DFT results

VO₂F in P2₁/m, No. 11 by HSE06 -> calculated band gap Eg 4.08 eV
NaPtB in P-6m2 by r2SCAN -> minimum principal-axis plasma energy ħω_p,min 3.28 eV, solar absorptivity of a planar surface 35 %, plasmonic figure of merit −ε′/ε″ at 633 nm 4.10, reflectance at 633 nm 62 %, light transmittance τv of a layer of thickness 10 nm under daylight illumination 64 %, absolute reflectance anisotropy between polarizations at 633 nm 85 points
AlLi₂TeI₃ in Cm, No. 8 by r²SCAN+rVV10 -> ρ_calc 3.84 g/cm^3, cohesive energy per atom 2.99 eV per atom
NaReO4 in I41/a by r2SCAN -> magnetization M 0.00 Bohr magnetons per atom
FeSi-type AlPd by linear response in PBEsol -> total EPC strength 0.20
SnPtCa in F-43m, No. 216 by r2SCAN -> formation energy from the elements -0.81 eV per atom
SnSr₃GeN₂ in P2₁/m, No. 11 by r²SCAN+rVV10 -> ρ_calc 4.85 g/cm^3, ΔE vs. competing phases 34 meV per atom, cohesive energy per atom 4.11 eV per atom, DOS(EF) 0.19 per eV per atom
Ti₂ScS₄Cl₃ in P-3, No. 147 by r²SCAN+D4 -> average volume per atom 24.0 Å³ per atom
sillimanite (Al₂SiO₅) in Pnma, No. 62 by HSE06 -> calculated band gap Eg 7.08 eV [measured: band gap 9.1 eV (single crystal, XPS valence edge plus core-level electron energy loss onset)]
AlMg₂ in P-62m, No. 189 by r2SCAN -> formation energy from the elements 0.01 eV per atom
BaI₂ in Fm-3m, No. 225 by r²SCAN, of the electrons alone -> birefringence magnitude 0.000, optical refractive index 1.897
1T-Nb₂CS₂ in P-3m1, No. 164 by r²SCAN+rVV10 -> formation energy from the elements -1.05 eV per atom
LiSbS₂ in Cmc2₁, No. 36 by r²SCAN+rVV10 -> formation energy from the elements -0.75 eV per atom
SmTeF in P4/nmm by r²SCAN+rVV10 -> rigidity modulus 44.3 GPa, modulus of elasticity in tension 112 GPa
KBa3Ge4 in Pmm2 by PBEsol -> 300 K nanowire resistivity for a square cross section 8 nm on a side 62.6 μΩ cm
AgSn2Se2I in R3m by r²SCANh -> calculated band gap Eg 1.52 eV